{"compound": "cubic ordered Mg0.25Cd0.75Se", "space_group": "P-43m, #215", "method": "hybrid DFT (HSE06)", "computed maximum gap around the Fermi energy [eV]": 1.980, "computed highest occupied to lowest unoccupied eigenvalue gap [eV]": 1.980}
{"compound": "CaBe2N2", "space_group": "I4/mcm", "system": "Se substituting for N, 1 in 16", "method": "DFT-PBEsol", "computed maximum gap around the Fermi energy [eV]": 2.259, "computed highest occupied to lowest unoccupied eigenvalue gap [eV]": 0.000}
{"compound": "monoclinic GaAl5P3As3", "space_group": "Pm, #6", "system": "neutral point defect P_{i}, calculated in a cell of 24 atoms", "method": "hybrid DFT (HSE06)", "computed maximum gap around the Fermi energy [eV]": 0.673, "computed highest occupied to lowest unoccupied eigenvalue gap [eV]": 0.000}
{"compound": "monoclinic Bi3SbSTe5", "space_group": "Cm, #8", "system": "neutral point defect Vac_{Te} (site 1 of 5), calculated in a cell of 30 atoms", "method": "HSE06+D3(BJ)", "computed maximum gap around the Fermi energy [eV]": 0.511, "computed highest occupied to lowest unoccupied eigenvalue gap [eV]": 0.511}
{"compound": "tetragonal Mg2SiTe4", "space_group": "I-42m, #121", "system": "point defect As_{Te}, 1 in every 20 substituted", "method": "hybrid DFT (HSE06)", "computed maximum gap around the Fermi energy [eV]": 1.397, "computed highest occupied to lowest unoccupied eigenvalue gap [eV]": 1.397, "net μ_spin per cell [μ_B]": 1, "maximum local spin moment [μ_B]": 0.382}
{"compound": "CrVO4-type PVO4", "space_group": "Cmcm, #63", "system": "point defect Si_{P}, 1 in every 6 substituted", "method": "hybrid DFT (HSE06)", "remark": "not the ground state", "computed maximum gap around the Fermi energy [eV]": 1.420, "computed highest occupied to lowest unoccupied eigenvalue gap [eV]": 0.526, "net μ_spin per cell [μ_B]": 11, "maximum local spin moment [μ_B]": 1.883}
{"compound": "tetragonal ordered Cd0.5Zn0.5Te", "space_group": "P-4m2, #115", "system": "neutral point defect Cd_{Te} (next to 4 Cd), calculated in a cell of 32 atoms", "method": "DFT (r2SCAN)", "remark": "doubtful", "computed maximum gap around the Fermi energy [eV]": 0.489}
{"compound": "HgZnS2", "space_group": "Pmc21", "system": "Al substituting for Zn, 1 in 8", "method": "hybrid DFT (HSE06)", "computed maximum gap around the Fermi energy [eV]": 1.529, "computed highest occupied to lowest unoccupied eigenvalue gap [eV]": 0.000}
{"compound": "thortveitite-type indium disilicate", "system": "point defect Co_{In}, 1 in every 6 substituted", "method": "DFT (r2SCAN)", "remark": "doubtful", "computed maximum gap around the Fermi energy [eV]": 1.377}
{"compound": "breyite (calcium metasilicate)", "system": "point defect Y_{Ca} (site 1 of 3), 1 in every 6 substituted", "method": "hybrid DFT (HSE06)", "computed maximum gap around the Fermi energy [eV]": 6.179, "computed highest occupied to lowest unoccupied eigenvalue gap [eV]": 0.000}
{"compound": "rhombohedral NiHgF6", "space_group": "R-3, #148", "method": "DFT (r2SCAN)", "computed maximum gap around the Fermi energy [eV]": 1.707, "computed highest occupied to lowest unoccupied eigenvalue gap [eV]": 1.707}
{"compound": "Rb4In2S5", "space_group": "P-1", "system": "N substituting for S (site 3 of 5), 5% N", "method": "r2SCAN0", "computed maximum gap around the Fermi energy [eV]": 3.633, "computed highest occupied to lowest unoccupied eigenvalue gap [eV]": 3.633, "net μ_spin per cell [μ_B]": 1, "maximum local spin moment [μ_B]": 0.621}
{"compound": "B3 beryllium sulphide", "method": "DFT (LDA)", "computed maximum gap around the Fermi energy [eV]": 2.921, "computed highest occupied to lowest unoccupied eigenvalue gap [eV]": 2.921, "observed": "band gap 5.5 eV"}
{"compound": "chalcopyrite silver aluminium telluride", "system": "point defect Ti_{Al}, dopant: Ti, 25%", "method": "DD-r2SCANH", "computed maximum gap around the Fermi energy [eV]": 1.560, "computed highest occupied to lowest unoccupied eigenvalue gap [eV]": 1.560, "net μ_spin per cell [μ_B]": 1, "maximum local spin moment [μ_B]": 0.945, "observed": "undoped AgAlTe2 (I-42d): band gap 2.3 eV"}
{"compound": "monoclinic LiMgFeO3", "space_group": "C2, #5", "method": "r2SCAN+rVV10", "computed maximum gap around the Fermi energy [eV]": 1.539, "computed highest occupied to lowest unoccupied eigenvalue gap [eV]": 1.539}
{"compound": "Ge2PtSe2Te2", "system": "point defect Ga_{Ge} in a sheet, 1 in every 10 substituted", "method": "hybrid DFT (HSE06)", "computed maximum gap around the Fermi energy [eV]": 0.930, "maximum local spin moment [μ_B]": 0.103}
{"compound": "RbCu2VS4", "space_group": "Ama2", "system": "Te substituting for S (next to 2 Cu and 1 V), 1 in 16", "method": "DFT-PBEsol", "computed maximum gap around the Fermi energy [eV]": 1.029, "computed highest occupied to lowest unoccupied eigenvalue gap [eV]": 1.029, "observed": "undoped RbCu2VS4 (Ama2): band gap 1.45 eV (optical measurement)"}
{"compound": "rhombohedral CsZn2BO3Cl2", "space_group": "R32, #155", "system": "neutral point defect Vac_{Cs}, calculated in a cell of 36 atoms", "method": "hybrid DFT (HSE06)", "computed maximum gap around the Fermi energy [eV]": 5.541, "computed highest occupied to lowest unoccupied eigenvalue gap [eV]": 0.158, "net μ_spin per cell [μ_B]": 1, "maximum local spin moment [μ_B]": 0.105}
{"compound": "2H-MoS2", "space_group": "P63/mmc", "method": "HSE06+D3(BJ)", "computed maximum gap around the Fermi energy [eV]": 1.234, "computed highest occupied to lowest unoccupied eigenvalue gap [eV]": 1.234}
{"compound": "rhombohedral BaCaRu2O8", "space_group": "R-3, #148", "method": "DFT (r2SCAN)", "computed maximum gap around the Fermi energy [eV]": 1.116, "computed highest occupied to lowest unoccupied eigenvalue gap [eV]": 1.116}
{"compound": "monoclinic Na2YScSe4", "space_group": "P2/m, #10", "system": "point defect S_{Se} (next to 3 Na, 2 Sc and 1 Y), dopant: S, 6.25%", "method": "hybrid DFT (HSE06)", "computed maximum gap around the Fermi energy [eV]": 2.425, "computed highest occupied to lowest unoccupied eigenvalue gap [eV]": 2.425}
{"compound": "cubic Rb2CdNiF6", "space_group": "Fm-3m, #225", "system": "point defect Cu_{Ni}, 1 in every 4 substituted", "method": "DFT (LDA)", "remark": "not the ground state; doubtful: the run may have ended in a false, metastable or unconverged electronic or spin state", "computed maximum gap around the Fermi energy [eV]": 0.612, "computed highest occupied to lowest unoccupied eigenvalue gap [eV]": 0.000}
{"compound": "monoclinic Cu4Ga3AlO8", "space_group": "P2/m, #10", "system": "point defect Cd_{Ga} (site 2 of 3), 1 in every 6 substituted", "method": "r2SCAN0", "computed maximum gap around the Fermi energy [eV]": 2.191, "computed highest occupied to lowest unoccupied eigenvalue gap [eV]": 0.000, "net μ_spin per cell [μ_B]": 1, "maximum local spin moment [μ_B]": 0.205}
{"compound": "rhombohedral MgSnC2O6", "space_group": "R-3, #148", "system": "point defect Al_{C}, 1 in every 14 substituted", "method": "hybrid DFT (HSE06)", "computed maximum gap around the Fermi energy [eV]": 4.017, "computed highest occupied to lowest unoccupied eigenvalue gap [eV]": 0.000, "net μ_spin per cell [μ_B]": 1, "maximum local spin moment [μ_B]": 0.069}
{"compound": "hexagonal SnZnSe2", "space_group": "P6_3mc, #186", "system": "neutral point defect Vac_{Sn}, calculated in a cell of 32 atoms", "method": "HSE06+D3(BJ)", "computed maximum gap around the Fermi energy [eV]": 0.866, "computed highest occupied to lowest unoccupied eigenvalue gap [eV]": 0.000}
{"compound": "orthorhombic MgHg3Se2Te2", "space_group": "Pmm2, #25", "system": "neutral point defect Te_{Hg} (next to 4 Se), calculated in a cell of 32 atoms", "method": "hybrid DFT (HSE06)", "computed maximum gap around the Fermi energy [eV]": 0.809, "computed highest occupied to lowest unoccupied eigenvalue gap [eV]": 0.809}
{"compound": "monoclinic Cs3RbCd2Pb2", "space_group": "Pm, #6", "method": "hybrid DFT (HSE06)", "computed maximum gap around the Fermi energy [eV]": 0.611, "computed highest occupied to lowest unoccupied eigenvalue gap [eV]": 0.611}
{"compound": "rhombohedral AcZnPO", "space_group": "R-3m, #166", "system": "neutral point defect O_{i}, calculated in a cell of 32 atoms", "method": "DFT (r2SCAN)", "remark": "doubtful", "computed maximum gap around the Fermi energy [eV]": 0.896, "computed highest occupied to lowest unoccupied eigenvalue gap [eV]": 0.896}
{"compound": "chalcopyrite silver aluminium sulfide", "system": "point defect Ge_{S}, 1 in every 16 substituted", "method": "DFT (LDA)", "computed maximum gap around the Fermi energy [eV]": 0.625, "computed highest occupied to lowest unoccupied eigenvalue gap [eV]": 0.464, "observed": "AgAlS2 (I-42d): band gap 3.19 eV (the energy of the direct band-edge exciton, at 300 K, by thermoreflectance spectroscopy, on a single crystal)"}
{"compound": "trigonal SbSe", "space_group": "P-3m1, #164", "method": "SOGGA11-X", "remark": "doubtful", "computed maximum gap around the Fermi energy [eV]": 0.529, "computed highest occupied to lowest unoccupied eigenvalue gap [eV]": 0.529}
{"compound": "fergusonite yttrium niobate", "space_group": "C2/c, #15", "system": "point defect Re_{Y}, 1 in every 8 substituted", "method": "hybrid DFT (HSE06)", "computed maximum gap around the Fermi energy [eV]": 2.058, "computed highest occupied to lowest unoccupied eigenvalue gap [eV]": 1.463, "net μ_spin per cell [μ_B]": 2, "observed": "undoped YNbO4 (C2/c): band gap 4.4 eV (transmittance)"}
{"compound": "rhombohedral Ga4Al2BP7", "space_group": "R3m, #160", "system": "neutral point defect Vac_{Ga} (site 3 of 4), calculated in a cell of 56 atoms", "method": "r2SCAN+D4", "remark": "doubtful: the moment doesn't fit the electron count, so bands are partly filled on this k-mesh", "computed maximum gap around the Fermi energy [eV]": 0.209, "computed highest occupied to lowest unoccupied eigenvalue gap [eV]": 0.000}